Simulation summary

Cu₂WS₂Se₂ (No. 42) was studied in DFT-LDA, where its harmonic average of the effective mass of holes over crystal directions equals 0.662 m₀. LiNa₃O₂ (No. 72) was studied in GGA-PBE (remark: doubtful), where its harmonic average of the effective mass of holes over crystal directions equals 0.881 m₀. Within TPSS, K₃RbH₄ (No. 221) is found to have a harmonic average of the effective mass of holes over crystal directions of 1.145 m₀. Within r²SCAN, CsKGe₂I₆ (No. 160) is found to have a harmonic average of the effective mass of holes over crystal directions of 0.192 m₀. KNaNiF₆ (No. 216) was studied in GGA-PBE (remark: doubtful), where its harmonic average of the effective mass of holes over crystal directions equals 6.579 m₀. Hf₄Ni₄Si₃Ge (No. 215) was studied in GGA-PBE, where its harmonic average of the effective mass of holes over crystal directions equals 0.597 m₀, its maximum phonon frequency at Γ (simulation cell) equals 325.9 cm^-1 and its energy of mixing ΔE_mix (reference states: HfNiSi and HfNiGe, both in space group F-43m) equals 0.207 meV atom⁻¹. Within PBE+rVV10L, Zr₂TiSnN₄Cl₄ (No. 42) (remark: doubtful) is found to have a harmonic average of the effective mass of holes over crystal directions of 0.602 m₀. TlInBi₂F₈ (No. 8) was studied in mBJ (remark: doubtful), where its harmonic average of the effective mass of holes over crystal directions equals 3.175 m₀. Within GGA-PBEsol, Al₂InGa₃N₆ (No. 157) is found to have a harmonic average of the effective mass of holes over crystal directions of 0.497 m₀, a Voigt–Reuss–Hill shear modulus of 99.73 GPa, a VRH-averaged elastic modulus E of 253.2 GPa, an elastic tensor component C11 of 328.6 GPa, an elastic tensor component C12 of 125.5 GPa and an elastic tensor component C13 of 97.36 GPa. Experimentally, WS2 (single-layer 2H, P63/mmc) has a hole mass of 0.45 m_e (monolayer, doped, 85 K, ARPES). WS2 (P63/mmc) was studied in rVV10, where its harmonic average of the effective mass of holes over crystal directions equals 0.669 m₀. Within GGA-PBE, MgCdZn6O8 (Imm2) is found to have a harmonic average of the effective mass of holes over crystal directions of 0.523 m₀ and an energy of mixing ΔE_mix (reference states: MgZn₃O₄ and CdZn₃O₄, both in space group Amm2) of 2.690 meV atom⁻¹. Within PBE+D3(BJ), SnGeS₂Se₂ (No. 6) (remark: doubtful: the gap is so narrow that the bands may be inverted) is found to have a harmonic average of the effective mass of holes over crystal directions of 0.578 m₀. Within PBE+D3(BJ), W3S5Se (Cm) is found to have a harmonic average of the effective mass of holes over crystal directions of 0.658 m₀. BaSr₂Sn₃O₉ (No. 164) was studied in PBE+D3(BJ), where its harmonic average of the effective mass of holes over crystal directions equals 1.026 m₀. Ge₄SSe₃ (No. 6) was studied in DFT-LDA, where its harmonic average of the effective mass of holes over crystal directions equals 0.611 m₀. Within rev-vdW-DF2, Ge₂Bi₃SbTe₈ (No. 6) is found to have a harmonic average of the effective mass of holes over crystal directions of 0.080 m₀. Within r²SCAN, NaLi₂N₃C₃O₃ (No. 8) (remark: doubtful) is found to have a harmonic average of the effective mass of holes over crystal directions of 2.519 m₀. Tl₃AsSeS₂ (No. 8) was studied in GGA-PBEsol, where its harmonic average of the effective mass of holes over crystal directions equals 0.706 m₀. Within DFT-LDA, a 2D form of 3R-MoS₂ (3 layers) is found to have a harmonic average of the effective mass of holes over crystal directions of 0.719 m₀. Within PBE+D3(BJ), a 2D form of Sn₃ZnO₄ (No. 25) (2 layers) is found to have a harmonic average of the effective mass of holes over crystal directions of 0.732 m₀. Within RPBE, SrPbTi₂O₆ (No. 121) (remark: doubtful) is found to have a harmonic average of the effective mass of holes over crystal directions of 1.456 m₀ and a maximum phonon frequency at Γ (simulation cell) of 759.0 cm^-1. Within GGA-PBEsol, GaAlInP₂As (No. 8) is found to have a harmonic average of the effective mass of holes over crystal directions of 0.191 m₀, a Voigt–Reuss–Hill shear modulus of 39.41 GPa, a VRH-averaged elastic modulus E of 100.3 GPa, a maximum phonon frequency at Γ (simulation cell) of 424.0 cm^-1, an energy of mixing ΔE_mix (reference states: GaAl₂P₂As and GaIn₂P₂As, both in space group Cm) of 9.496 meV atom⁻¹ and a Poisson's ratio (Hill) of 0.273. Within r2SCAN+D3(BJ), ZrSnS₄ (No. 10) (remark: doubtful: the gap is so narrow that the bands may be inverted) is found to have a harmonic average of the effective mass of holes over crystal directions of 0.642 m₀. Within PBEsol+U, PbGeTi₂O₆ (No. 107) is found to have a harmonic average of the effective mass of holes over crystal directions of 0.844 m₀. Experimentally, GaSe (phase not stated) has a hole mass of 0.5 m_e (density-of-states, approximate value, p-type, Hall constant). Within r²SCAN, GaSe (No. 12) is found to have a harmonic average of the effective mass of holes over crystal directions of 0.321 m₀. Ga₄AlP₄As (No. 44) was studied in PBE+D3(BJ), where its harmonic average of the effective mass of holes over crystal directions equals 0.214 m₀. Within r2SCAN+rVV10, CrOCl (No. 59) is found to have a harmonic average of the effective mass of holes over crystal directions of 1.110 m₀ and a highest spin moment of any atom of 2.435 Bohr magnetons. Cd₃Hg₃Be₂Zn₄S₁₂ (No. 8) was studied in r²SCAN, where its harmonic average of the effective mass of holes over crystal directions equals 0.443 m₀ and its energy of mixing ΔE_mix (reference states: CdHgZn₂S₄ and CdHgBe₂S₄, both in space group P3m1) equals -2.780 meV atom⁻¹. Within PBE+D3, SrCa3O4 (C2/m) is found to have a harmonic average of the effective mass of holes over crystal directions of 0.841 m₀. Within PBEsol+D3, AlIn₃O₆ (No. 146) (remark: doubtful) is found to have a harmonic average of the effective mass of holes over crystal directions of 2.137 m₀. FeTeS (Pmn21) was studied in GGA-PBEsol, where its harmonic average of the effective mass of holes over crystal directions equals 0.638 m₀, its Voigt–Reuss–Hill shear modulus equals 96.72 GPa, its VRH-averaged elastic modulus E equals 233.5 GPa, its Poisson's ratio (Hill) equals 0.207 and its longitudinal wave speed cL in a polycrystal equals 6.037 km/s. Within LDA+U, Pb2HfTiO6 (I4/m) (remark: doubtful) is found to have a harmonic average of the effective mass of holes over crystal directions of 0.673 m₀.